Formula	Space group	System	Method	Remark	Result	lab value
wurtzite-type AlN with calcium substituted on 4.17% and hafnium on 4.17% of the cation sites	-	zero external stress, random alloy modelled by one Al$_{44}$Ca$_{2}$Hf$_{2}$N$_{48}$ SQS	PBEsol	not checked against measurements	a-axis lattice parameter 3.162 Å; cell parameter c 5.012 Å	-
rock salt-type AlN:Er (16.7% of cations)	-	zero external stress, random alloy modelled by one Al$_{40}$Er$_{8}$N$_{48}$ SQS	PBEsol	not checked against measurements	a-axis lattice parameter 4.221 Å	-
nonpolar layered hexagonal Al$_{0.75}$Sc$_{0.25}$N in which the layers are held flat, magnesium substitutes for 18.8% of the cations and 6.25% of the nitrogen sites are left empty to compensate	-	zero external stress, random alloy modelled by one Al$_{27}$Sc$_{12}$Mg$_{9}$N$_{45}$ SQS	LDA	not checked against measurements	a-axis lattice parameter 3.428 Å; cell parameter c 4.246 Å	-
layered hexagonal (held flat) Ga0.75Sc0.25N with In on 8.33% of the cation sites	-	stress-free, one quasi-random Ga32Sc12In4N48 cell	PBEsol	not checked against measurements	a-axis lattice parameter 3.451 Å; cell parameter c 4.605 Å	-
AlN, layered hexagonal structure, planar layers (constrained)	-	σ$_{ij}$ = 0 for all components	r2SCAN+rVV10	-	a-axis lattice parameter 3.290 Å; cell parameter c 4.133 Å	-
germanium	Fd$\bar{3}$m	constant negative pressure, P = −2 GPa	PBEsol	-	a-axis length 5.737 Å	-
anatase TiO2 with 2 La for Ti and 2 interstitial Li in 8 formula units	-	lowest arrangement found, stress-free, space group P-1, the ideal anatase cell's axes a ≤ b	LDA	not checked against measurements; the anatase cell is partly reconstructed	cell length a 3.709 Å; b-axis length 3.821 Å; unit-cell edge length c 11.026 Å; V$_{f}$.u. 38.30 Å^3; largest departure of a unit-cell angle from 90° 11.1 deg	-
wurtzite-type GaN with calcium substituted on 16.7% and hafnium on 16.7% of the cation sites	-	zero external stress, random alloy modelled by one Ga$_{32}$Ca$_{8}$Hf$_{8}$N$_{48}$ SQS	r2SCAN	not checked against measurements	a-axis lattice parameter 3.355 Å; cell parameter c 5.303 Å	-
In-doped SrTiO$_{3}$ perovskite with 1 In on Ti sites and 1 interstitial hydrogen per 8 f.u.	-	most favorable arrangement found, cell and ions relaxed, space group P1, referred to pseudo-cubic axes a ≤ b ≤ c	PBEsol	not checked against measurements	cell length a 3.874 Å; b-axis length 3.907 Å; unit-cell edge length c 4.020 Å; V$_{f}$.u. 60.83 Å^3; average cation–anion–cation bond angle between linked octahedra 166.6 deg; largest departure of a unit-cell angle from 90° 0.2 deg	-
Y-substituted polar orthorhombic ZrO$_{2}$ with Y on 6.25% of cation sites and 1.56% of the O sites vacant to compensate it	-	(111) layer biaxially strained by -1%, one Zr$_{30}$Y$_{2}$O$_{63}$ quasirandom cell, no configurational averaging	PBEsol	not checked against measurements	a-axis lattice parameter 5.238 Å; b-axis lattice constant 5.049 Å; cell parameter c 5.092 Å	-
Gd-substituted polar orthorhombic ZrO$_{2}$ with Gd on 12.5% of cation sites and 3.12% of the O sites vacant to compensate it	-	zero external stress, random alloy modelled by one Zr$_{28}$Gd$_{4}$O$_{62}$ SQS	PBEsol	not checked against measurements; a more distorted form of the stress-free polar phase is lower	a-axis lattice parameter 5.279 Å; b-axis lattice constant 5.099 Å; cell parameter c 5.152 Å	-
La3Cu4P4O2	I4/mmm	-	r2SCAN	-	a-axis length 4.043 Å; cell parameter along the c axis 26.880 Å	a = 4.039, c = 26.817 Å (Guinier powder X-ray diffraction)
layered hexagonal Al$_{0.75}$Sc$_{0.25}$N alloyed with Ca and Hf (2.08% and 2.08% of the cation sublattice, respectively), flat layers imposed	-	zero external stress, random alloy modelled by one Al$_{34}$Sc$_{12}$HfCaN$_{48}$ SQS	LDA	not checked against measurements	a-axis lattice parameter 3.397 Å; cell parameter c 4.233 Å	-
layered hexagonal (held flat) Al0.67Sc0.33N with Ga on 8.33% of the cation sites	-	clamped to the wurtzite phase's (0001) plane at +1% biaxial strain, one quasi-random Al28Sc16Ga4N48 cell	r2SCAN	not checked against measurements	a-axis lattice parameter 3.301 Å; cell parameter c 4.494 Å	-
anatase TiO2 with 1 Sc for Ti and 1 F for O in 16 formula units	-	lowest arrangement found, stress-free, space group Pmm2, the ideal anatase cell's axes a ≤ b	r2SCAN+rVV10	not checked against measurements	cell length a 3.789 Å; b-axis length 3.789 Å; unit-cell edge length c 9.596 Å; V$_{f}$.u. 34.44 Å^3	-
planar-constrained hexagonal h-Ga$_{0.75}$Sc$_{0.25}$N with 33.3% of the cations replaced by Al	-	zero external stress, random alloy modelled by one Ga$_{20}$Al$_{16}$Sc$_{12}$N$_{48}$ SQS	r2SCAN+rVV10	-	a-axis lattice parameter 3.406 Å; cell parameter c 4.418 Å	-
a (110) superlattice of rutile TiO2 and ZrO2	-	3 and 1 cation planes in turn, stress-free, space group P1, the ideal rutile cell's axes a ≤ b	LDA	not checked against measurements; the rutile cell can't hold a distortion that may lower it; functionals give different space groups	cell length a 4.623 Å; b-axis length 4.624 Å; unit-cell edge length c 3.017 Å; V$_{f}$.u. 32.24 Å^3; largest departure of a unit-cell angle from 90° 0.8 deg	-
ReBe$_{2}$	P6$_{3}$/mmc	-	r2SCAN	-	a-axis length 4.3567 Å; cell parameter along the c axis 7.1087 Å	a = 4.345, c = 7.087 Å (C14)
wurtzite ZnO with Ca on 41.7% of the cation sites	-	stress-free, one quasi-random Zn28Ca20O48 cell	r2SCAN	not checked against measurements	a-axis lattice parameter 3.509 Å; cell parameter c 5.141 Å	-
wurtzite AlN with In on 8.33% of the cation sites and Lu on 8.33% of the cation sites	-	stress-free, one quasi-random Al40In4Lu4N48 cell	r2SCAN+rVV10	not checked against measurements	a-axis lattice parameter 3.188 Å; cell parameter c 5.078 Å	-
Y- and Nb-codoped o-ZrO$_{2}$ (Pca2₁), Y at 3.12% and Nb at 3.12% of the cation sublattice	-	zero external stress, random alloy modelled by one Zr$_{30}$YNbO$_{64}$ SQS	r2SCAN	not checked against measurements	a-axis lattice parameter 5.291 Å; b-axis lattice constant 5.076 Å; cell parameter c 5.102 Å	-
wurtzite-type AlN with lithium substituted on 12.5% and vanadium on 12.5% of the cation sites	-	zero external stress, random alloy modelled by one Al$_{36}$Li$_{6}$V$_{6}$N$_{48}$ SQS	r2SCAN+rVV10	not checked against measurements	a-axis lattice parameter 3.141 Å; cell parameter c 4.947 Å	-
wurtzite-type GaN with lithium substituted on 2.08% and hafnium on 4.17% of the cation sites	-	zero external stress, random alloy modelled by one Ga$_{45}$Hf$_{2}$LiN$_{48}$ SQS	r2SCAN+rVV10	not checked against measurements	a-axis lattice parameter 3.195 Å; cell parameter c 5.182 Å	-
Ba-substituted Ruddlesden-Popper Sr$_{3}$Ti$_{2}$O$_{7}$ (1 Ba on Sr sites per 2 f.u.)	-	stress-free, space group Cmmm, the ideal Ruddlesden-Popper cell's axes a ≤ b	r2SCAN+rVV10	not checked against measurements	cell length a 3.912 Å; b-axis length 3.912 Å; unit-cell edge length c 20.383 Å; V$_{f}$.u. 155.99 Å^3; average cation–anion–cation bond angle between linked octahedra 178.9 deg	-
perovskite-phase SrTiO$_{3}$ with Hf occupying 1 of the Ti sites in 4 formula units	-	(111) film biaxially strained by 0%, P1 structure, pseudo-cubic cell with a ≤ b ≤ c	LDA	not checked against measurements; for one orientation of the dopants	cell length a 3.887 Å; b-axis length 3.893 Å; unit-cell edge length c 3.933 Å; V$_{f}$.u. 59.51 Å^3; average cation–anion–cation bond angle between linked octahedra 166.2 deg; largest departure of a unit-cell angle from 90° 0.4 deg	-
rock salt Zn0.67Mg0.33O with Ge on 2.08% of the cation sites and compensating vacancies on 2.08% of the cation sites	-	stress-free, one quasi-random Zn30Mg16GeO48 cell	r2SCAN+rVV10	not checked against measurements	a-axis lattice parameter 4.232 Å	-
tantalum	Im$\bar{3}$m	-	r2SCAN	-	a-axis length 3.308 Å	a = 3.3 Å (bcc, bulk)
polar orthorhombic (Pca21) Hf0.5Zr0.5O2 with Ga on 12.5% of the cation sites and Nb on 12.5% of the cation sites	-	stress-free, one quasi-random Hf12Zr12Ga4Nb4O64 cell	r2SCAN+rVV10	not checked against measurements	a-axis lattice parameter 5.274 Å; b-axis lattice constant 4.979 Å; cell parameter c 5.026 Å	-
rutile TiO2 with 1 Ge for Ti in 8 formula units	-	(110) film at +2% biaxial strain, space group Cm, the ideal rutile cell's axes a ≤ b	LDA	not checked against measurements; for one orientation of the dopants	cell length a 4.555 Å; b-axis length 4.555 Å; unit-cell edge length c 2.974 Å; V$_{f}$.u. 30.84 Å^3; largest departure of a unit-cell angle from 90° 1.6 deg	-
planar-constrained hexagonal h-Al$_{0.75}$Sc$_{0.25}$N with 16.7% of the cations replaced by La	-	zero external stress, random alloy modelled by one Al$_{28}$Sc$_{12}$La$_{8}$N$_{48}$ SQS	LDA	not checked against measurements	a-axis lattice parameter 3.541 Å; cell parameter c 4.440 Å	-
polar orthorhombic (Pca21) ZrO2 with Pr on 6.25% of the cation sites and compensating vacancies on 1.56% of the O sites	-	stress-free, one quasi-random Zr30Pr2O63 cell	r2SCAN+rVV10	not checked against measurements	a-axis lattice parameter 5.297 Å; b-axis lattice constant 5.084 Å; cell parameter c 5.123 Å	-
rock salt-type Ga$_{0.75}$Sc$_{0.25}$N:Gd (8.33% of cations)	-	zero external stress, random alloy modelled by one Ga$_{32}$Sc$_{12}$Gd$_{4}$N$_{48}$ SQS	r2SCAN	not checked against measurements	a-axis lattice parameter 4.431 Å	-